First-principles data

Within DFT (PBE), Pb₂TiZrO₆ (Fm3̄m) is found to have an average volume per atom of 14 Å³/atom. LiPdIn2 (Fm-3m) was studied in vdW-DF, where its average volume per atom equals 20 Å³/atom. Cr3ZrCN3 (P3m1) was studied in PET-OMat-S (machine-learned potential), where its average volume per atom equals 9 Å³/atom. TiTaGe₂Si₂ (C2) was studied in MACE-MPA-0 (machine-learned potential), where its average volume per atom equals 15 Å³/atom. Sn₂SeS (P4/mmm) was studied in DFT (PBE), where its average volume per atom equals 26 Å³/atom. InLaNb2O7 (I-4m2) was studied in DFT (r2SCAN), where its average volume per atom equals 16 Å³/atom. InTlSe₂ (I4/mcm) was studied in MACE-MPA-0 (machine-learned potential), where its average volume per atom equals 29 Å³/atom. As measured, it has a volume of 27.77 Å³/atom (diffraction). Within DFT (PBEsol), SnGe₂SiO₈ (P3) is found to have an average volume per atom of 18 Å³/atom. In₆MnSi₂O₉ (Fm3̄m) was studied in PBE+U, where its average volume per atom equals 15 Å³/atom. InGaSc₂N₄ (P4̄2m) was studied in PET-OMAD-S+D3(BJ) (machine-learned potential), where its average volume per atom equals 13 Å³/atom. InSc₂BN₄ (I4̄m2) was studied in rSCAN, where its average volume per atom equals 11 Å³/atom. Ga2AlSb3 (P3m1) was studied in PET-MAD-S 1.6 (machine-learned potential), where its average volume per atom equals 29 Å³/atom.